We ran PET-OMat-S (machine-learned potential) on ErHf2Zr [No. 25] and found that its cell volume per atom is 24.2 Å3/atom.
We ran PBE on Y6ScAlN8 [No. 12] and found that its calculated Eg^dir is 0.484 eV.
When Pt3In5Al [No. 156] (-1.5% strain along [0001], no Poisson relaxation) is calculated with PBEsol (remark: doubtful), the E(ε) − E(0) is 2.586 meV per atom.
We ran r2SCAN on Sr2FeNiO5 [No. 42] and found that its net spin moment is 0.00 Bohr magnetons per atom.
When Bi2Te [No. 164] is calculated with r2SCAN+D3(BJ)-ATM+SOC (remark: doubtful), the density of states N(E) averaged over approximately EF ± 0.4 eV is 0.410 states/eV per atom.
We ran CHGNet 0.3.0 (machine-learned potential) on MgCr2S4 [Fd-3m] (at 5 GPa) and found that its cell volume per atom is 17.9 Å3/atom.
When RhCo2Ni [No. 156] is calculated with PET-OMat-S (machine-learned potential), the E_f is 0.04 eV per atom.
We ran r2SCAN on Na2CoV2O7 [No. 113] and found that its net spin moment is 0.25 Bohr magnetons per atom.
We ran PBEsol on ordered Hf0.8Ti0.2N [No. 12] (strained +1.5% in shear between [010] and [001]) and found that its calculated VBM–CBM gap is 0.00 eV.
When AgAs2 [Pnnm] is calculated with PBEsol (remark: doubtful: it includes the strain energy of another functional's geometry), the E_f is 0.20 eV per atom.
We ran MACE-MPA-0 (machine-learned potential) on CoIrAgCu [No. 156] (remark: without LO-TO splitting) and found that its maximum zone-center phonon frequency (no LO-TO splitting) is 223 cm-1.
When Ge5C [No. 10] is calculated with PBEsol, the E_f is 0.39 eV per atom.
We ran PBEsol on ordered MgTe0.25Se0.75 [No. 215] and found that its lowest zone-center optical phonon frequency (negative if imaginary) is 64.56 cm-1, its direction-averaged optical dielectric constant is 5.002, its orientationally averaged refractive index in the long-wavelength limit is 2.236 and its signed birefringence (nε − nω) is 0.000.
We ran r2SCAN on PbCdSeTe [No. 160] (-1.5% (0001) biaxial strain, out-of-plane dimension fixed) and found that its calculated VBM–CBM gap is 0.31 eV.
We ran PBE on Sr2HfRuO6 [No. 123] (-2.4% (100) biaxial strain, out-of-plane dimension fixed) (remark: doubtful) and found that its density of states N(E) averaged over approximately EF ± 0.2 eV is 0.382 states/eV per atom, its spin polarization near EF is -3.89 %, its maximum spin magnetic moment on a single atom is 0.550 μ_B and its E(ε) − E(0) is 23.36 meV per atom.
We ran PBEsol on a 2D sheet of NbS2 and found that its work function Φ is 6.05 eV.
When ordered Ta0.25Nb0.75C [No. 221] is calculated with r2SCAN, the compression modulus is 319 GPa.
We ran PET-OMAD-S (machine-learned potential) on AlB2-type NbB2 [P6/mmm] (remark: without LO-TO splitting) and found that its maximum zone-center phonon frequency (no LO-TO splitting) is 764 cm-1.
We ran optB88-vdW on HfZrS2TeSe [No. 6] ((001) plane strained biaxially by -2.4%) and found that its calculated VBM–CBM gap is 0.00 eV.
We ran r2SCAN+rVV10 on Zr3Ge3N8 [R3] and found that its cell volume per atom is 12.6 Å3/atom.
We ran PW91 on LiGaHf2O6 [No. 25] (same cell size and shape as LiInHf2O6) and found that its calculated VBM–CBM gap is 1.36 eV.
We ran LDA on Bi2ScIn3N6 [No. 5] and found that its calculated Eg^dir is 0.488 eV.
Experiment gives unstrained SnSb (Fm-3m) a volume of 28.79 Å³/atom (diffraction). We ran LDA on rock salt SnSb ((001) plane strained biaxially by +2%) and found that its cell volume per atom is 28.6 Å3/atom.
We ran rev-vdW-DF2 on Fe3SSe2 [No. 129] ((001) plane strained biaxially by -0.8%) and found that its density of states N(E) averaged over approximately EF ± 0.4 eV is 0.735 states/eV per atom, its spin polarization near EF is -1.67 %, its maximum spin magnetic moment on a single atom is 0.068 μ_B, its E(ε) − E(0) is 1.415 meV per atom and its half-trace of the in-plane stress tensor (compression negative) is -1.443 GPa.
When WC-type NbN [No. 187] is calculated with LDA, the density of states N(E) averaged over approximately EF ± 0.2 eV is 0.120 states/eV per atom.
We ran PBEsol on TaW5Mo2 [No. 6] (+2% (010) biaxial strain, out-of-plane dimension fixed) (remark: doubtful) and found that its E(ε) − E(0) is 25.34 meV per atom.
We ran PET-OMAD-S+D3(BJ) (machine-learned potential) on MoSeTe [No. 164] ((0001) plane strained biaxially by -2.4%) and found that its lowest zone-center optical phonon frequency (negative if imaginary) is 32.55 cm-1.
We ran PBEsol on NaScN2I2 [No. 127] and found that its ρ is 3.415 g/cc, its average distance from each atom to its closest neighbor is 2.271 Å, its lattice parameter a is 8.084 Å, its unit-cell parameter c is 5.204 Å and its mean distance d_avg of the 2 nearest atoms from the Na site is 3.268 Å.
We ran PBEsol on CsSnBr2I [No. 38] (+1% [001] uniaxial strain) and found that its longest Cs–neighbour distance in the first coordination sphere is 4.233 Å and its ⟨ε⊥⟩ is -0.335 %.
We ran PBEsol on GdCuSb [No. 194] and found that its net spin moment is 2.45 Bohr magnetons per atom.
When Sr3ZrRuO7 [No. 107] (4 GPa) is calculated with HSE06, the maximum spin magnetic moment on a single atom is 1.210 μ_B.
We ran r2SCAN on ordered In0.5Al0.5N [No. 33] and found that its ΔE (vs. P3m1 phase) is -119.7 meV per atom.